Computed values

Compound, Space group, Theory, Result, expt.
FeOs2O6, "P42/mnm, no. 136", r²SCAN+U, average volume per atom 10.7 A^3/atom, -
Sr2Ni5O12, "C2/m, no. 12", r²SCAN+rVV10, theoretical density 4.86 g/cc; crystal binding energy relative to isolated atoms 4.77 eV atom⁻¹, -
Cs2VO3, Cmcm, r²SCAN+U, "maximum local magnetic moment 0.66 μB; μ_0M_s 0.00 T; lowest energy among non-FM spin configurations, referenced to FM -87 meV per magnetic atom", -
spinel CdIn2O4, -, PBE, average volume per atom 14.4 A^3/atom, volume = 13.75 Å³/atom (diffraction)